Simulation summary

Within HSE06, Na$_2$ZrO$_3$ (sodium zirconium oxide) (#65) is found to have a calculated minimum direct energy gap of 5.284 eV.
Sc$_2$NS (#194) was studied in PBEsol, where its intrinsic resistivity at 300 K equals 21 μΩ·cm.
Ca1 H4 Pt1 (Immm, #71) was studied in PBEsol, where its mean high-frequency relative permittivity equals 6.959 and its n$_∞$ (orientational average) equals 2.638.
Within SevenNet-0 (machine-learned potential), TiNbO$_4$ (titanium niobium oxide) (#119) (-2% uniaxial strain along [001]) is found to have an E$_{strain}$ of 1.335 meV atom⁻¹ and an axial stress under uniaxial loading (tensile positive) of -1.676 GPa.
B3As2Sb (Imm2) (+1.2% biaxial strain in the (010) plane) was studied in r2SCAN, where its lowest ω$_{opt}$(Γ) (< 0 if imaginary) equals 146.5 cm^-1, its isotropic average of the lattice thermal conductivity tensor at 300 K equals 256.9 W/(m K) and its average lattice thermal conductivity of the isotopically pure crystal at 300 K equals 321.7 W/(m K).
Within HISS, Mg$_2$AgZn$_2$Hg intermetallic (#12) (+2.25% biaxial strain in the (001) plane) is found to have a V/N of 19 A^3/atom.
Within r2SCAN+D3(BJ)-ATM, Cd2Zn3S3Se2 (Imm2) (+3% biaxial strain in the (010) plane, other dimensions held) is found to have an E$_{strain}$ of 18.83 meV atom⁻¹ and an avg. in-plane stress (+ = tension) of 4.149 GPa.
Within SevenNet-0 (machine-learned potential), K$_2$BiOF$_5$ (#107) is found to have a lowest ω$_{opt}$(Γ) (< 0 if imaginary) of -47.71 cm^-1.
Within PET-OMat-S (machine-learned potential), NiCuZnAl intermetallic (#99) is found to have a modulus of rigidity (Hill average) of 48.15 GPa, a Hill-averaged Young's modulus of 128.7 GPa, an elastic stiffness c11 of 155.4 GPa, an elastic stiffness c12 of 122.8 GPa, an elastic stiffness c13 of 119.8 GPa and an elastic stiffness c33 of 146.4 GPa.
CsKSe (P42/mmc) was studied in HSE06 (remark: without LO-TO splitting), where its highest optical phonon frequency at Γ equals 116 cm^-1.
AgBr3 (R-3m) was studied in r2SCAN, where its V/N equals 31 A^3/atom.
Within PBEsol, FePtPdCu intermetallic (#22) is found to have a V/N of 13 A^3/atom.
Within r2SCAN, Ba$_3$Bi$_2$O$_8$ (barium bismuth oxide) (#166) (remark: without LO-TO splitting) is found to have a highest optical phonon frequency at Γ of 685 cm^-1.
Within PBEsol, ordered SrSiAs$_{0.5}$P$_{1.5}$ (#5) (remark: doubtful) is found to have a CBM effective mass of 0.48 m_e.
Zn$_2$Pb$_2$Bi$_3$As (zinc lead bismuth arsenide) (#5) was studied in HSE06, where its bulk modulus B$_0$ equals 39 GPa.
NbMoRh$_2$Pt$_2$Zn$_2$ (#21) was studied in PBEsol, where its DOS within ~0.2 eV of E$_F$ equals 0.678 states/eV per atom, its modulus of rigidity (Hill average) equals 82.33 GPa, its Hill-averaged Young's modulus equals 222.0 GPa, its Poisson's ratio (Hill) equals 0.348, its aggregate compressional wave velocity V$_P$ equals 5.176 km/s and its transverse sound velocity v$_t$ of the polycrystalline aggregate equals 2.497 km/s.
Hf2MoSiC4 (P3m1) (+1.5% uniaxial strain along [1-100]) was studied in PET-OMAD-S (machine-learned potential), where its V/N equals 14 A^3/atom.
Within PBEsol, RbKAgNbO$_4$ (#82) is found to have a V/N of 20 A^3/atom.
Within r2SCAN, Fr$_2$ZnF$_5$ (francium zinc fluoride) (#123) (-1% uniaxial strain along [110]) is found to have a V/N of 23 A^3/atom.
chalcopyrite CuGaS$_2$ (#122) (-2% uniaxial strain along [110]) was studied in PBEsol, where its E$_{strain}$ equals 2.441 meV atom⁻¹ and its axial stress under uniaxial loading (tensile positive) equals -2.137 GPa.
FeNi4 (Immm) (+1.5% biaxial strain in the (100) plane) was studied in PET-OMat-S (machine-learned potential), where its lowest ω$_{opt}$(Γ) (< 0 if imaginary) equals 113.3 cm^-1.
LiPdAu6 (I4/mmm) was studied in LDA, where its calculated bandgap equals 0.0 eV.
ScZr$_2$N$_2$ (scandium zirconium nitride) (#71) was studied in PBEsol, where its aggregate compressional wave velocity V$_P$ equals 7.180 km/s, its transverse sound velocity v$_t$ of the polycrystalline aggregate equals 4.189 km/s and its θ$_D$^el equals 572.1 K.
CsIn4Cl5 (I4/m) was studied in PBEsol, where its lowest ω$_{opt}$(Γ) (< 0 if imaginary) equals -43.70 cm^-1, its mean high-frequency relative permittivity equals 4.701 and its n$_∞$ (orientational average) equals 2.168.
ordered In$_{0.5}$Ga$_{0.5}$S$_{0.25}$Se$_{0.75}$ (#6) (-1% biaxial strain in the (001) plane) was studied in rVV10, where its lowest ω$_{opt}$(Γ) (< 0 if imaginary) equals 45.46 cm^-1.
Within WC, ordered Ba$_{0.5}$Ca$_{0.5}$Mg$_3$La$_2$ (#139) is found to have a DOS within ~0.4 eV of E$_F$ of 0.944 states/eV per atom and an excess enthalpy over a mechanical mixture of P4/mmm BaMg$_3$La$_2$ and P4/mmm CaMg$_3$La$_2$ of 1.984 meV atom⁻¹.
Within PET-OMat-S (machine-learned potential), Pb$_6$SSe$_5$ (#12) (-0.5% biaxial strain in the (100) plane) (remark: without LO-TO splitting) is found to have a highest optical phonon frequency at Γ of 160 cm^-1.
La$_2$Ga$_2$O$_2$Se$_3$S (#26) was studied in r2SCAN, where its low-frequency dielectric constant equals 22.
Within MACE-MPA-0 (machine-learned potential), Y$_3$LuGa$_3$B (yttrium lutetium gallium boride) (#8) is found to have a θ$_D$^el of 278.0 K.
Co$_9$Ni$_2$Ir intermetallic (#189) was studied in HSE06 (remark: doubtful: the run may have ended in a false, metastable or unconverged electronic or spin state), where its DOS within ~0.4 eV of E$_F$ equals 0.427 states/eV per atom, its spin polarization P close to the Fermi level equals -48.16 %, its largest single-site spin moment (m$_{max}$) equals 2.103 μ_B and its excess enthalpy over a mechanical mixture of P$\bar{6}$m2 Co$_3$Ni and P$\bar{6}$m2 Co$_3$Ir equals 26.19 meV atom⁻¹.
In the lab, unstrained CsNO3 (P31) shows a volume of 18.00 Å³/atom (diffraction). CsNO$_3$ (#59) (-1% biaxial strain in the (100) plane) was studied in r2SCAN, where its V/N equals 17 A^3/atom.
Within optB88-vdW, ordered Sc$_{0.4}$In$_{0.4}$Al$_{0.2}$N (#166) is found to have a calculated minimum direct energy gap of 1.632 eV.